Computed values

The (2-10) surface of Sc4Hf3O12 (P-1) was studied in r²SCAN, where its surface energy γ equals 1.21 J/m2.
Within r²SCAN, ZrFe6Ga6 (Immm) is found to have an elongation of the Wulff shape of 1.01, a particle flatness (Wulff model) of 1.02, a proportion of the equilibrium particle surface occupied by the dominant facet type of 21 %, an area-averaged γ of the equilibrium crystal shape (ECS) of 1.86 J/m2, a formation energy at a particle size of 5 nm of -0.070 eV/atom and an ECS sphericity of 0.96.
Zr2PtSi2 (Immm) was studied in RPBE, where its ΔE_H (RPBE) equals -0.38 eV.
Within r²SCAN, the (001) surface of ZrNbAl6 (P4/mmm) is found to have a surface energy γ of 2.03 J/m2.
KRh4Ge6 (I-42m) was studied in r²SCAN, where its mean energy for a set of vacant lattice sites equals 1.44 eV.
CaMg28PdCr2O32 (Fmm2) was studied in HSE, where its ρ equals 3.89 g/cm^3 and its energy above the convex hull of competing phases equals 93 meV/atom.
Measurements on Y2WO6 (P212121) find a volume of 13.01 Å³/atom (diffraction). Within r²SCAN, Y2WO6 (P2_12_12_1) is found to have an average volume per atom of 13.0 Å³/atom.
Ag3PSe4 (Pmn2_1) (temperature: 300, carriers: electrons, doping: 19) was studied in r²SCAN, where its effective PO phonon energy ħω_PO equals 14 meV and its longitudinal elastic stiffness given to AMSET equals 58 GPa.
As measured, ErAgTe2 (P-421m) has a density of 7.6 g/cm³ (tetragonal, AgGdTe2 type, single crystal, X-ray). Within r²SCAN+rVV10, ErAgTe2 (P-42_1m) is found to have a ρ of 7.68 g/cm^3 and an energy above the convex hull of competing phases of 1 meV/atom.
Within r²SCAN, Li3ScCl6 (C2) is found to have a self-trapped hole level depth of 3.03 eV and an E_ST (hole) of 1.029 eV.
β-TaON (P21/c) was studied in r²SCAN, where its electronic contribution to the dielectric constant from r2SCAN equals 7.89.
Within r²SCAN, Lu2ReIr3 (P6_3/mmc) is found to have a √⟨v_F²⟩ of 3.47 10⁵ m/s, an unscreened plasma frequency along a of 2.69 eV, a plasma energy along the b direction of 2.69 eV and a plasma frequency ω_p along c of 6.16 eV.
Within r²SCAN, Fe2CoB2 (Cmmm) is found to have a heat of formation of -0.18 eV/atom.
As measured, Pt2Si (I4/mmm) has a volume of 15.49 Å³/atom (diffraction). α-Pt2Si was studied in r²SCAN+rVV10, where its average volume per atom equals 15.3 Å³/atom.
Within r²SCAN, NbON (I4_1md) is found to have a ρ of 5.17 g/cm^3, an energy above the convex hull of competing phases of 87 meV/atom and a crystal binding energy relative to isolated atoms of 6.59 eV/atom.
Within r²SCAN+rVV10, RbAlI3 (P2_1/c) is found to have a compression modulus of 10 GPa.
A Zn interstitial (Zn(i)) in Cu7Ge (Fm-3m) was studied in r²SCAN, where its change in total magnetic moment of the cell on adding one Zn atom equals 0.00 μ_B.
A neutral vacancy on the Cu sublattice (VCu) in Cu2ZnSiSeS3 (Cm) was studied in r²SCAN, where its total magnetic moment difference (cell with one vacancy minus perfect cell) equals 0.00 μ_B.
Within G0W0 from r²SCAN, BaSrInNbO6 (F-43m) is found to have a calculated QP gap at the G0W0 level of 5.65 eV.
Y4ZrN5 (I4/m) was studied in r²SCAN, where its ρ equals 6.13 g/cm^3, its energy above the convex hull of competing phases equals 9 meV/atom, its crystal binding energy relative to isolated atoms equals 6.58 eV/atom and its N(E_F) equals 0.15 per eV per atom.
Within r²SCAN, Pd3CuGa4 (R3) is found to have a compression modulus of 142 GPa.
The (001) surface of SrZrO3 (Cmcm) was studied in r²SCAN+rVV10, where its surface energy γ equals 1.39 J/m2.
Within r²SCAN, the (211) surface of Co4Al (I4/m) is found to have a work function Φ of 4.39 eV.
Within r²SCAN, BaPtAs2 (Cmcm) is found to have a net spin moment of 0.00 μB per atom.